Crystal; Space group; Case; Functional; Volume per atom [Å^3/atom]; expt.
EuCuAs; I41md; -; PBE; 21.3; -
YPt2In; P63/mmc; -; r²SCAN; 20.2; -
F₃O₃PTi; P1̄, no. 2; NSP calculation; r²SCAN+rVV10; 12.6; -
Ru₂Y; Fd3̄m, no. 227; NSP calculation; r²SCAN; 17.6; -
AlO₂Tl; P2₁3, no. 198; -; HSE06; 15.7; AlO2Tl (R-3m): volume = 14.90 Å³/atom (diffraction)
Bi₃Mn₄SrTe₂; P6̄m2, no. 187; -; r²SCAN; 27.0; -
K2NaMoF6; Fm-3m; -; r²SCAN+U; 15.3; volume = 15.36 Å³/atom (diffraction)
Cl₄KTl; I4₁/a, no. 88; -; r²SCAN; 30.8; volume = 30.33 Å³/atom (diffraction)
BaPb₂Pd₃; P6/mmm, no. 191; -; r²SCAN; 24.1; -
K₃P₃W; C2/m, no. 12; -; PBE; 31.7; -
MgNi₃O₄; Pm3̄m, no. 221; -; r²SCAN; 9.1; -
Sc3Co2CuC3; Cccm; -; r²SCAN; 13.2; -
Au₇IP₁₀; P3̄1m, no. 162; -; PBE; 21.3; volume = 20.44 Å³/atom (diffraction)
CGd₂Te; P6₃/mmc, no. 194; -; r²SCAN; 23.2; -
HfS₂; P6₃mc, no. 186; -; r²SCAN+rVV10; 22.6; -
RbAuO2; Pmn21; -; r²SCANh; 16.7; RbAuO2 (Cmcm): volume = 20.89 Å³/atom (diffraction)
SeZn; -; -; PBE; 23.6; volume = 22.76 Å³/atom (diffraction)
Y3Sn2Si; C2/m; -; r²SCAN; 25.6; -
F₃LiPb; P6₃, no. 173; -; r²SCAN+rVV10; 12.2; -
CeI₆Li₂; P3̄1m, no. 162; -; r²SCAN+rVV10; 36.0; -
H₃O₇ScSi₂; P1, no. 1; -; r²SCAN+rVV10; 12.0; -
I₂O₆Sr; P3̄, no. 147; -; r²SCAN+rVV10; 15.9; I2O6Sr (P-1): volume = 16.06 Å³/atom (296 K, diffraction)
CrSi₈V₃; C222, no. 21; NSP calculation; r²SCAN; 12.3; -
NaTlS2; Fdd2; -; r²SCAN; 24.2; -